DFT results

formula, symmetry, system, expt., theory, remark, result
trigonal PtCuAl3, P3m1, -, -, SevenNet-0 (machine-learned potential), -, elastic constant C44 21.23 GPa; ν_VRH 0.398; longitudinal acoustic velocity (polycrystalline average) 4.747 km s⁻¹; isotropic aggregate V_S 1.952 km s⁻¹; θ_D^el 262.6 K
orthorhombic InGaBAs3, Imm2, -, -, r2SCAN, doubtful: the gap is so narrow that the bands may be inverted, average electron effective mass 0.06 m₀
γ-vanadium dihydride, -, -, -, PW91, -, "near-Fermi-level density of states (DOS, window half-width ≈ 0.2 eV) 0.463 states/eV per atom; mean Fermi velocity ⟨v_F⟩ 3.490 10⁵ m/s; directionally averaged bare plasma frequency 5.139 eV; ⟨ρλ⟩ (orientational average) 7.007 10⁻¹⁶ Ω m²"
cubic CaCl2 (calcium dichloride), Fm-3m, -, CaCl2 (Pnnm): volume 28.09 Å³/atom (diffraction), rSCAN, -, atomic volume 24.9 Å3/atom
hexagonal Y3ZrB8, P6/mmm, -, -, PET-OMAD-S (machine-learned potential), -, atomic volume 11.3 Å3/atom
rock-salt MgSe, Fm-3m, -, "a = 5.45 Å (rock-salt, 298 K), density 4.21 g/cm³ (rock salt)", PBEsol, -, cell parameter a 5.450 angstrom; mass density 4.239 g/cm³; average nearest-neighbor distance ⟨d_NN⟩ 2.725 angstrom; minimum first-shell distance around Mg 2.725 angstrom; maximum first-shell Mg–neighbour separation r_max 2.725 angstrom
rosiaite-type lead metaantimonate, -, -, -, PBEsol, -, average electron effective mass 0.40 m₀
tetragonal LuBi2O4Br, P4/mmm, -, -, PBEsol, without LO-TO splitting, highest phonon wavenumber at q = 0 (without LO–TO splitting) 537 cm^-1
tetragonal Ga2AlBN4, P-42m, under biaxial strain of +1.5% in the (001) plane, -, PBEsol, -, lattice strain perpendicular to the (001) planes -1.540 %
antifluorite dilithium selenide, Fm-3m, -, -, PBE0, -, calculated energy band gap 4.52 eV
NiAs-type scandium monotelluride, P63/mmc, -, -, r2SCAN, -, "near-Fermi-level density of states (DOS, window half-width ≈ 0.2 eV) 0.698 states/eV per atom; mean Fermi velocity ⟨v_F⟩ 3.675 10⁵ m/s; Voigt–Reuss–Hill shear modulus 36.13 GPa; Young's modulus (Voigt–Reuss–Hill average) 91.75 GPa; elastic constant C11 94.90 GPa; elastic constant C12 34.66 GPa"
CoNiSn2, P4/mmm, -, -, r2SCAN, -, "⟨ρλ⟩ (orientational average) 11.08 10⁻¹⁶ Ω m²; ρλ figure of merit for basal-plane transport 10.14 10⁻¹⁶ Ω m²; bulk resistivity × MFP, c direction 13.61 10⁻¹⁶ Ω m²; ν_VRH 0.445; longitudinal acoustic velocity (polycrystalline average) 4.031 km s⁻¹; isotropic aggregate V_S 1.272 km s⁻¹"
hexagonal trilithium antimonide, -, -, -, PBE, -, hole conductivity effective mass (directional harmonic mean) 0.432 m₀
rock-salt yttrium monosulphide, Fm-3m, "+1.6% biaxial strain in (001), no Poisson relaxation", -, r2SCAN, -, "ρ_ab (phonon-limited, 300 K) 37.56 uOhm cm; e-ph resistivity at room temperature (I ∥ c) 31.68 uOhm cm; e-ph coupling constant 0.953; electron mean free path λ (300 K) 2.992 nm"
cubic LiGa, Fd-3m, under biaxial strain of -2% in the (001) plane, -, PBEsol, -, mass density 4.457 g/cm³
cubic WMo2Ru, Fm-3m, -, -, r2SCAN, -, "near-Fermi-level density of states (DOS, window half-width ≈ 0.2 eV) 1.133 states/eV per atom; mean Fermi velocity ⟨v_F⟩ 4.021 10⁵ m/s"